DFT results

r²SCAN+D4 gives Lu(OH)2Cl (space group P21/m) an enthalpy of formation of -2.3 eV/atom.
HSEsol predicts that zinc-blende CdS (space group F-43m) has an enthalpy of formation of -0.8 eV/atom. Experiment gives CdS (F-43m) a formation enthalpy of -0.7651 eV/atom (powder, 298 K, oxide melt drop solution calorimetry).
r2SCAN gives CsRbCo2O5 (space group R3) an enthalpy of formation of -1.3 eV/atom.
HSE06 predicts that K2NaAlH5 (space group #5) has a calculated band gap E_g of 0.7 eV.
r2SCAN predicts that RbCuMgS2 (space group I-4m2) has a calculated density of 3.55 g cm⁻³, an energy above the convex hull of competing phases of 4 meV per atom and an E_coh of 3.65 eV/atom.
r²SCAN+rVV10 predicts that rhombohedral Ni3Se2 (space group R32) has a V/N of 15 Å³ per atom. Measurements on it find a volume of 15.21 Å³/atom (diffraction).
HSE06 predicts that BaPb2Cl6 (space group #174) has a calculated band gap E_g of 4.7 eV.
r2SCAN gives LaFeSi (space group P4/nmm) a largest local moment of 2.42 Bohr magnetons, a magnetisation μ_0M of 0.00 T, an absolute value of the spin polarization at E_F of 0.0 % and an energetic preference for ferromagnetism over the lowest-lying alternative ordering of -152 meV per magnetic atom.
r²SCAN+U gives K2FeCl5 (space group #123) a magnetic moment of 0.0 μ_B/atom.
PBE predicts that LaPt3Be2 (space group #191) has a magnetic moment of 0.0 μ_B/atom.
r2SCAN gives Gd2Pd2Bi (space group P4/mbm) a calculated density of 10.57 g cm⁻³, an energy above the convex hull of competing phases of 66 meV per atom, an E_coh of 4.59 eV/atom and a density of states at the Fermi energy of 0.55 per eV per atom.
PBE predicts that ZrPtGa (space group #190) has a modulus of rigidity of 72.8 GPa and a Young's modulus E of 189 GPa.
HSE06 predicts that Cs2Ba3Cu2Sb2S10 (space group C2/m) has a calculated direct band gap of 2.48 eV.
r2SCAN gives LiSrScF6 (space group #149) a calculated direct band gap of 7.99 eV.
r²SCAN+U gives BiNiO3 (space group #6) an enthalpy of formation of -1.2 eV/atom.
r²SCAN+rVV10 predicts that Tl2LaLuO4 (space group #10) has a V/N of 18 Å³ per atom.